Calculated properties

formula, symmetry, system, experimental value, functional, remark, result
ZrRhP, Pnma, -, -, r2SCAN meta-GGA, -, "rate of change of the top mode's frequency with pressure 3.4 cm-1/GPa; mode gamma of the highest-energy phonon 1.94; lowest mode Grüneisen parameter γ_i, excluding modes below 50 cm-1 1.56; elastic bulk modulus 209 GPa"
BaPdPtO6, P312, for T = 600 K, -, r2SCAN meta-GGA, -, "median phonon group velocity (heat-carrying modes, minimum-κ direction) 1.5 km s⁻¹; τ_median of heat carriers along the axis of smallest κ 6.8 ps"
CaMgS2, R-3m, holes, -, r²SCAN + SOC, -, thermopower S with 1e+18 carriers/cm³ at 600 K 619 uV/K; thermopower S with 1e+19 carriers/cm³ at 600 K 423 uV/K; thermopower S with 1e+20 carriers/cm³ at 600 K 245 uV/K; thermopower S with 1e+21 carriers/cm³ at 600 K 120 uV/K
Ce(SO4)2·4H2O, Fddd, holes, -, r²SCAN + SOC, "The undoped crystal's own electrons and holes change the coefficient by 10 μV/K or more up to 10¹⁸ per cm³ at 900 K, and the second set's often at heavier doping and lower temperature too. Those values hang on the gap, and on giving electrons and holes the same relaxation time. r2SCAN usually makes a gap too narrow. HSE06 gives these bands a gap of 2.56 eV; The holes are so heavy that they may hop rather than move in bands, which the calculation assumes", thermopower S with 1e+18 carriers/cm³ at 600 K 826 uV/K; thermopower S with 1e+19 carriers/cm³ at 600 K 628 uV/K; thermopower S with 1e+20 carriers/cm³ at 600 K 430 uV/K; thermopower S with 1e+21 carriers/cm³ at 600 K 232 uV/K
USb2O6, C2/m, for T = 600 K, -, r²SCAN+rVV10, -, κ-weighted median phonon group velocity for transport along the most conductive direction 2.1 km s⁻¹; median lifetime of heat-carrying phonons along the direction of highest thermal conductivity 2.9 ps
Bi2O(SO4)2, P-1, holes, -, r²SCAN + SOC, "The holes are so heavy that they may hop rather than move in bands, which the calculation assumes", thermopower S with 1e+18 carriers/cm³ at 600 K 771 uV/K; thermopower S with 1e+19 carriers/cm³ at 600 K 573 uV/K; thermopower S with 1e+20 carriers/cm³ at 600 K 375 uV/K; thermopower S with 1e+21 carriers/cm³ at 600 K 180 uV/K
Pd2Si (dipalladium silicide), P-62m, -, plasma energy = 2.8 eV (Drude fit to optical constants), r2SCAN meta-GGA, -, plasma energy ħω_p along a 4.2 eV; ω_p (E ∥ c) 5.1 eV
LaZn3N3, P63/mmc, for T = 300 K, -, r2SCAN meta-GGA, -, κ_ph ∥ a 3.0 W/m-K; lattice thermal conductivity along the b axis 3.0 W/m-K; lattice thermal conductivity κ_l in the c direction 3.5 W/m-K
In3AlF6, Fmmm, holes, -, HSE06 + SOC, -, thermopower S with 1e+18 carriers/cm³ at 600 K 625 uV/K; thermopower S with 1e+19 carriers/cm³ at 600 K 427 uV/K; thermopower S with 1e+20 carriers/cm³ at 600 K 232 uV/K; thermopower S with 1e+21 carriers/cm³ at 600 K 70 uV/K
SrAl2Si2O8 (strontium aluminosilicate), P-3c1, for T = 600 K, -, r2SCAN meta-GGA, -, cubic-to-harmonic force ratio in percent at classical thermal displacements 19; percentage contribution of four-phonon processes to the scattering of heat-carrying phonons 13; coherence contribution to lattice thermal conductivity in percent 15
BaAu5, P6/mmm, -, -, PBEsol + SOC, -, ρ (I ∥ a) at 300 K 45 μΩ cm; ρ (I ∥ c) at 300 K 16 μΩ cm
Ba3GeO5, R3m, -, -, r2SCAN meta-GGA, has imaginary modes; without LO-TO splitting, highest optical phonon frequency at Γ 763 cm-1
Ba6Mg7H26, Immm, -, -, r2SCAN meta-GGA, -, average second-order on-site IFC of Ba atoms 82 N/m; average second-order on-site IFC of Mg atoms 119 N/m; average second-order on-site IFC of H atoms 50 N/m
Tl2MoO4 (thallous molybdate), C2, -, -, r2SCAN meta-GGA, -, frequency of the highest phonon mode 905 cm-1; maximum ω_LO(Γ) 903 cm-1; DOS-weighted average phonon frequency ω_av 270 cm-1; Debye temperature Θ_D based on the mean phonon frequency ⟨ω⟩ 518 K; largest gap in the phonon spectrum 428 cm-1; zero-point energy correction 50.2 meV/atom
GaAl2P3, Cc, for T = 600 K, -, r2SCAN meta-GGA, -, frequency ω at which the normalized cumulative κ_L of 100 nm grains reaches 50% 93 cm-1; frequency ω at which the normalized cumulative κ_L of 100 nm grains reaches 90% 210 cm-1
Tl2B2Se7, C2/c, for T = 600 K, -, r²SCAN+rVV10, -, κ-weighted median phonon group velocity for transport along the most conductive direction 1.1 km s⁻¹; median lifetime of heat-carrying phonons along the direction of highest thermal conductivity 3.9 ps
Mn3Sn2, Pnma, for T = 600 K, -, r2SCAN meta-GGA, -, median mean free path of heat-carrying phonons 13 nm; κ-weighted median phonon speed 2.4 km s⁻¹; median heat-carrier lifetime 4.8 ps
Sr2Pt3O9, I23, for T = 300 K, -, r2SCAN meta-GGA, "metallic, and in good metals electrons carry most of the heat; the lattice part leaves out scattering by electrons, so may be too high", phonon thermal conductivity 5.2 W/m-K; phonon thermal conductivity of the isotopically pure crystal 5.2 W/m-K; κ_L at 100 nm grain size 3.2 W/m-K; phonon thermal diffusivity 2.4 mm²/s; constant-volume volumetric heat capacity ρc_v 2.21 MJ/(m³ K); C_v-weighted anharmonic phonon linewidth as % of frequency 1.1
Ba3Si2B6O16, P-1, for T = 600 K, -, r2SCAN meta-GGA, -, "median phonon group velocity (heat-carrying modes, minimum-κ direction) 1.9 km s⁻¹; τ_median of heat carriers along the axis of smallest κ 4.5 ps"
Bi2OS2, Cmc21, -, -, r²SCAN + SOC, "The undoped crystal's own electrons and holes change the coefficient by 10 μV/K or more up to 10¹⁸ per cm³ at 900 K, and the second set's often at heavier doping and lower temperature too. Those values hang on the gap, and on giving electrons and holes the same relaxation time. r2SCAN usually makes a gap too narrow. HSE06 gives these bands a gap of 1.29 eV", intrinsic electrical conductivity in the a direction divided by the relaxation time at 600 K 0.00026 ×10¹⁸ per Ω m s; intrinsic electrical conductivity in the a direction divided by the relaxation time at 900 K 0.012 ×10¹⁸ per Ω m s; intrinsic b-axis conductivity per unit relaxation time (σ_b/τ) at T = 600 K 0.00031 ×10¹⁸ per Ω m s; intrinsic b-axis conductivity per unit relaxation time (σ_b/τ) at T = 900 K 0.014 ×10¹⁸ per Ω m s; c-axis electrical conductivity per relaxation time σ/τ of the undoped material at 600 K 0.00017 ×10¹⁸ per Ω m s; c-axis electrical conductivity per relaxation time σ/τ of the undoped material at 900 K 0.0077 ×10¹⁸ per Ω m s
InAlS2, C2/c, -, -, HSE06 + SOC, -, undoped electrical conductivity over relaxation time at 600 K 0.0014 ×10¹⁸ per Ω m s; undoped electrical conductivity over relaxation time at 900 K 0.046 ×10¹⁸ per Ω m s
scheelite lanthanum orthoniobate, -, electron transport, -, r²SCAN + SOC, -, thermopower S with 1e+18 carriers/cm³ at 300 K -753 uV/K; thermopower S with 1e+19 carriers/cm³ at 300 K -554 uV/K; thermopower S with 1e+20 carriers/cm³ at 300 K -356 uV/K; thermopower S with 1e+21 carriers/cm³ at 300 K -161 uV/K
Ba2Zn2As3, C2/m, -, -, r²SCAN+rVV10, -, square root of the per-axis mean-square displacement (MSD) of Ba at 0 K 0.039 angstrom; square root of the per-axis mean-square displacement (MSD) of Zn at 0 K 0.049 angstrom; square root of the per-axis mean-square displacement (MSD) of As at 0 K 0.043 angstrom
Mg14NiVO16, P4/mmm, -, -, r²SCAN+U, -, square root of the per-axis mean-square displacement (MSD) of Mg at 298 K 0.063 angstrom; square root of the per-axis mean-square displacement (MSD) of Ni at 298 K 0.058 angstrom; square root of the per-axis mean-square displacement (MSD) of V at 298 K 0.053 angstrom; square root of the per-axis mean-square displacement (MSD) of O at 298 K 0.063 angstrom
BaAl2S4, P4/nbm, at 600 K, -, r²SCAN+rVV10, -, cubic-to-harmonic force ratio in percent at classical thermal displacements 23; percentage contribution of four-phonon processes to the scattering of heat-carrying phonons 16; coherence contribution to lattice thermal conductivity in percent 6
CaCuO2, P4/mmm, for T = 300 K, -, r2SCAN meta-GGA, -, phonon thermal conductivity 11 W/m-K; phonon thermal conductivity of the isotopically pure crystal 11 W/m-K; κ_L at 100 nm grain size 8.4 W/m-K; phonon thermal diffusivity 3.6 mm²/s; constant-volume volumetric heat capacity ρc_v 2.97 MJ/(m³ K); C_v-weighted anharmonic phonon linewidth as % of frequency 2.8
K2AgBi, Cmcm, -, -, r²SCAN+rVV10, -, potassium phonon band centre 98 cm-1; silver phonon band centre 77 cm-1; bismuth phonon band centre 69 cm-1
SrCa2Se3, P-3m1, for T = 600 K, -, r²SCAN+rVV10, -, median mean free path of heat-carrying phonons 13 nm; κ-weighted median phonon speed 2.3 km s⁻¹; median heat-carrier lifetime 5.9 ps
RbBiF6, R-3, -, -, HSE06 hybrid DFT, -, clamped-ion dielectric permittivity ε(∞) 2.16; index of refraction (n) 1.47; optical birefringence 0.019; below-bandgap Fresnel reflectance 0.036; electronic dipole polarizability 8.90 Å³ per formula unit
TaPt2, Cmcm, -, -, PBEsol + SOC, -, Drude plasma energy 3.9 eV; root-mean-square Fermi velocity 0.50 ×10⁶ m/s; N_↑(E_F) + N_↓(E_F) 0.37 per eV per atom; λ_e-ph 0.38; transport EPC parameter 0.35; λ_tr-weighted median phonon energy 12 meV
SbAs2P, Pm, for T = 300 K, -, r²SCAN+rVV10, "metallic, and in good metals electrons carry most of the heat; the lattice part leaves out scattering by electrons, so may be too high", "a-axis lattice thermal conductivity of a single 100 nm grain 1.5 W/m-K; b-axis lattice thermal conductivity of a single 100 nm grain 10 W/m-K; single-grain lattice thermal conductivity κ_l (c axis, 100 nm grain) 2.6 W/m-K"
KAg2TaSe4, Ama2, -, -, r²SCAN+rVV10, -, V/N 29.1 Å³/atom